Ba2RuAlO6 (No. 225) (+3% shear deformation between [110] and [001]) was studied in r2SCAN (remark: not the ground state), where its magnetization M equals 0.30 μ_B/atom.
Within LDA, IrNi5 (No. 65) (under biaxial strain of -2.25% in the (010) plane) is found to have a magnetization M of 0.29 μ_B/atom.
Within r2SCAN, Cu2Co2PtMn (No. 123) is found to have a magnetization M of 1.35 μ_B/atom.
BaMnGe (No. 129) (1 GPa) was studied in r2SCAN (remark: doubtful: it relaxed to a cell whose proportions differ from the given one's by over 8%), where its magnetization M equals 1.34 μ_B/atom.
MnRu2Sb (No. 166) was studied in PBEsol, where its magnetization M equals 0.00 μ_B/atom.
MnNi3Ga2 (No. 164) (under biaxial strain of -1.5% in the (0001) plane) was studied in PBEsol+SOC, where its magnetization M equals 0.64 μ_B/atom.
FePtPdNi5 (No. 123) was studied in LDA, where its magnetization M equals 0.78 μ_B/atom.
ZrV2O4 (No. 74) (using the TiV2O4 cell parameters) was studied in HSE06, where its magnetization M equals 0.00 μ_B/atom.
CaRuO4 (I41/a) (+1% biaxial strain in the (001) plane, other dimensions held) was studied in r2SCAN, where its magnetization M equals 0.00 μ_B/atom.
MgFeO4 (Pnc2) (on the lattice of MgRuO4) was studied in r2SCAN, where its magnetization M equals 0.33 μ_B/atom.
Ti3Mg2 (R-3m) (-1.6% biaxial strain in the (0001) plane) was studied in WC, where its magnetization M equals 0.38 μ_B/atom.
Within HSE06, Mn2RuC6P6 (No. 162) (remark: not the ground state) is found to have a magnetization M of 0.67 μ_B/atom.
Within r2SCAN, MoRuIrO6 (P3m1) (-1% biaxial strain in the (0001) plane) is found to have a magnetization M of 0.21 μ_B/atom.
AgCoP (No. 216) was studied in rev-vdW-DF2, where its magnetization M equals 0.23 μ_B/atom.
Within PBEsol+SOC, PbSc2RuO6 (No. 146) (under biaxial strain of +2% in the (0001) plane) is found to have a magnetization M of 0.20 μ_B/atom.
Within PBEsol+SOC, YFeAl2 (No. 63) is found to have a magnetization M of 0.38 μ_B/atom.
Within HSE06, M'-gadolinium orthotantalate (+3% shear deformation between [010] and [100]) is found to have a magnetization M of 1.17 μ_B/atom. Experimentally, unstrained GdTaO4 (C2/c) has a saturation moment per atom of 1.147 μB (powder, saturating magnetisation at 2 K and 9 T).
gamma′-Fe3PtN was studied in r2SCAN, where its magnetization M equals 1.75 μ_B/atom. Experiment gives it a saturation moment per atom of 1.58 μB (fcc).
Within HSEsol, AgMnSe2 (No. 122) (remark: not the ground state; doubtful: it relaxed to a cell whose proportions differ from the given one's by over 8%) is found to have a magnetization M of 0.00 μ_B/atom.
Within r2SCAN+rVV10, CsScMnCl6 (No. 149) is found to have a magnetization M of 0.56 μ_B/atom.
Within HISS, NiC2N2SeS (No. 8) (+1.5% strain applied along the [010] axis) is found to have a magnetization M of 0.29 μ_B/atom.
Within rVV10, Hf2VSSe5 (No. 156) is found to have a magnetization M of 0.12 μ_B/atom.
cubic Laves phase YbCo2 (+3% biaxial (001) strain at constant perpendicular cell length) was studied in PBEsol+SOC (remark: 4f moments left out), where its magnetization M equals 0.86 μ_B/atom.
Within HISS, CoNiHg2 (No. 123) (remark: not the ground state) is found to have a magnetization M of 0.46 μ_B/atom.